Calculated properties

compound  symmetry  case  method  remark  longitudinal acoustic velocity (polycrystalline average) [km/s]  polycrystalline shear wave velocity [km/s]  θD from the mean sound velocity [K]  experiment
B2 WMo  -  -  EAM (force field)  -  5.723  3.067  405.5  -
FeAl  Pm-3m  -  EAM (force field)  -  5.062  2.744  383.3  -
In₃PAsSb  P3m1  -  DFT-PBE  doubtful: the k-mesh, or the interpolation on it, may be too coarse  3.712  1.913  203.5  -
L12 MnZn₃  -  on the lattice of VZn3  DFT-PBE  doubtful  4.452  2.470  340.6  -
SnSi₅Ge₆  C2  -  DFT-PBEsol  -  5.780  3.460  405.0  -
molybdenum gallium arsenide (Mo₆GaAs)  Pm3̄  -  PET-OMAD-S (machine-learned potential)  -  6.301  3.502  473.1  -
ceria (CeO₂)  -  -  SevenNet-l3i5 (machine-learned potential)  -  6.097  3.080  430.7  longitudinal speed of sound 6.357 km/s (cubic fluorite, ceramic, ultrasonic time of flight in Paris-Edinburgh press), transverse speed of sound 3.39 km/s (cubic fluorite, ceramic, ultrasonic time of flight in Paris-Edinburgh press), Debye temperature 455 K (polycrystal, calorimetric, T^3 term of the heat capacity below 10 K)
PbNbO3  Pm-3m  on the lattice of BaNbO3  PET-OMAD-S (machine-learned potential)  -  5.396  2.579  362.0  -
AuMnSi  F-43m  -  PET-OMat-S (machine-learned potential)  -  3.898  1.672  214.3  -
Rh-Al compound RhAl  R3̄m  -  DFT-PBE  -  5.855  2.974  409.3  -
Rh-Al compound RhAl₃  Pm3̄m  -  PET-MAD-S 1.6 (machine-learned potential)  -  6.347  3.436  473.4  -
L12 Cu₃Pt  -  -  PET-OMAD-S (machine-learned potential)  -  4.509  2.144  310.9  -